formula  symmetry  system  method  remark  result  expt.
Y8RuCu2  C2/m  -  HISS  -  density of electronic states g(E) within roughly 0.4 eV on either side of the Fermi level 0.540 states/eV per atom  -
Heusler AlCu2Ti  -  Pt replacing Al, 1-in-8 replacement  HISS  -  density of electronic states g(E) within roughly 0.4 eV on either side of the Fermi level 0.276 states/eV per atom  -
rock-salt CrN(001) slab  Fm-3m, no. 225  6.1 Å thick film  PBEsol+SOC  not the ground state  vacuum work function 3.81 eV  -
Zr-In-Al compound Zr2InAl  Pmmm, no. 47  (110)-oriented surface, 5.0 Å thick film  AM05  -  density of electronic states g(E) within roughly 0.2 eV on either side of the Fermi level 1.274 states/eV per atom  -
delafossite CuInO2  R-3m, no. 166  Be replacing In, 1-in-7 replacement  GGA-PBEsol  doubtful  M_tot per cell 1 μ_B  -
LiAgCl2 (lithium silver chloride)  P-4m2, no. 115  neutral Cl-site vacancy, calculated in a cell of 32 atoms  DD-PBE0  doubtful  calculated widest band gap in the vicinity of the Fermi level 2.457 eV  -
EuCl2 (europium chloride)  Pnma, no. 62  (010)-oriented surface, 8.8 Å thick film  r²SCAN  -  conduction band minimum below the vacuum level 2.28 eV  -
Ca-Mg-Zn compound CaMg6Zn6  P6/mmm, no. 191  neutral Mg-site vacancy (12-fold site), calculated in a cell of 39 atoms  r²SCAN  -  average nearest-neighbor outward relaxation at the defect site -0.075 Å; largest displacement magnitude among host-lattice atoms 0.329 Å  -
BaPtGe (barium platinum germanide)  P2_13, no. 198  -  PET-OMAD-S (machine-learned potential)  -  V/N 25.5 A^3/atom  volume = 25.59 Å³/atom (diffraction)
Sr-Ca-Au compound Sr2Ca2Au  C2/m, no. 12  Ba replacing Sr, 1-in-12 replacement  r²SCAN  doubtful: the cells may differ in a second way, such as a distortion that only some of them made, so their differences needn't come from the stated change  length of lattice vector a 8.483 Å; b lattice parameter 13.82 Å; c 8.084 Å; average distance from the dopant site to its nearest neighbor 3.223 Å; relative variation of the volume per atom 1.218 %  -
Nb2O3 (niobium oxide)  C2/c, no. 15  (110)-oriented surface, 8.8 Å thick film  HISS+SOC  doubtful: it includes the strain energy of another functional's geometry  E_surf 2.06 J/m²  -
CdHK2Sb(010) slab  P2_1/m, no. 11  7.2 Å thick film  mBEEF  -  ionization potential (IP) 3.60 eV  -
Co2PtPdSi2 (cobalt platinum palladium silicide)  P4mm, no. 99  -  OFR2  -  density of electronic states g(E) within roughly 0.4 eV on either side of the Fermi level 0.852 states/eV per atom  -
Ti-Ni-Ga compound Ti2Ni2Ga  P4/mbm, no. 127  (100)-oriented surface, 10.0 Å thick film  HSE12s  -  density of electronic states g(E) within roughly 0.2 eV on either side of the Fermi level 0.673 states/eV per atom  -
titanite-type CaGe2O5  C2/c  Nb substituting for Ge (6-fold site), 1 in 8  r²SCAN  -  substitution energy -2.58 eV  -
Sc-Hf-Ir compound Sc2HfIr3  P4/mmm, no. 123  (110)-oriented surface, 6.6 Å thick film  vdW-DF-cx  doubtful: it includes the strain energy of another functional's geometry  E_surf 2.37 J/m²  -
PdSeO3  C2/m  sheet, 2 layers  HSE  -  calculated smallest direct gap 2.153 eV; hole effective mass (harmonic mean over directions) 1.556 m_e  -
Cu-Al compound Cu2Al  -  (001) surface slab, around 11 Å in thickness  HSE  doubtful  vacuum work function 4.41 eV  -
WP2  C2/m  (010) surface, 9.4 Å film  SOGGA  doubtful: it includes the strain energy of another functional's geometry  E_surf 2.19 J/m²  -
PbO2 (lead oxide)  Pnnm, no. 58  (100)-oriented surface, 12.5 Å thick film  HSE  -  calculated smallest direct gap 1.163 eV  -
Sn2SSe3  Pmn21  -  PET-OMat-S+D3(BJ) (machine-learned potential)  -  bulk modulus B 36 GPa  -
Ca-Mg-Pd compound CaMgPd  Pnma, no. 62  (100)-oriented surface, 14.5 Å thick film  vdW-DF3-opt1  -  vacuum work function 3.94 eV  -
V-W-Ru compound V4WRu  Cmmm, no. 65  -  r²SCAN+SOC  -  V/N 13.6 A^3/atom  -
V6CrOs4Ru  Imm2  -  HSE  -  calculated Eg 0.00 eV  -